Calculations on B2 CoGa (No. 221) (under 6 GPa pressure) with SG4 (remark: without LO-TO splitting) yield an ω_max(Γ) of 262 cm^-1.
In the lab, Te (P3121) shows a volume of 33.94 Å³/atom (diffraction). Calculations on Te (No. 152) with r2SCAN meta-GGA yield a volume of 36.5 A^3/atom.
Calculations on BaAl2Ge2 (I4/mmm) with DFT (PBEsol) yield an electronic density of states near the Fermi level (within about 0.2 eV) of 0.226 states/eV per atom, a direction-averaged Drude plasma frequency of 3.855 eV, an ab-plane unscreened plasma frequency of 3.830 eV, an intraband plasma energy for polarisation parallel to the c axis of 3.905 eV, a directionally averaged resistivity–mean free path product of 27.92 10⁻¹⁶ Ω m² and a basal-plane resistivity scaling figure of merit (ρ_0λ) of 28.52 10⁻¹⁶ Ω m².
Calculations on MgO4Sc2 (No. 160) with DFT (PBEsol) yield a bulk modulus B_0 of 151 GPa.
With rSCAN, we obtain for RbMgAuSe2 (Cmme) a calculated min. direct gap of 2.538 eV.
Calculations on B2MgN4Si (No. 121) with r2SCAN meta-GGA yield an electron effective mass m* of 0.43 m0.
Calculations on Al2Co2GeSi (No. 74) with PBEsol+DMFT yield a largest long-lived d-shell local moment in the paramagnetic state of 0.246 μ_B, a largest instantaneous d-shell magnetic moment of 1.339 μ_B and a ratio of the quasiparticle effective mass to the band mass of 1.406.
Calculations on Hg4PbS4Se (No. 160) with EV93 yield an electron effective mass m* of 0.10 m0.